In (I4/mmm, no. 139)
functional: PET-OMat-S (machine-learned potential)
volume per atom: 28 A^3/atom
experiment: volume = 25.49 Å³/atom (diffraction)

CsCl-type MgRh (Pm-3m)
functional: GGA-PBE
volume per atom: 15 A^3/atom
experiment: volume = 14.88 Å³/atom (diffraction)

Cu2Al3 (Immm, no. 71)
functional: GGA-PBEsol
volume per atom: 14 A^3/atom

Ta3Ge4Si2 (C2, no. 5)
functional: SevenNet-l3i5 (machine-learned potential)
volume per atom: 16 A^3/atom